Computed values

[r²SCAN] TaNbWSi6 (P2): electronic DOS in a window of about ±0.4 eV centered on the Fermi energy = 0.278 states/eV per atom
[GGA-PBE] rhombohedral LiNbO3 (R3c, #161): atomic volume = 10.9 Å³/atom; vs experimental value: volume = 10.62 Å³/atom (293 K, diffraction)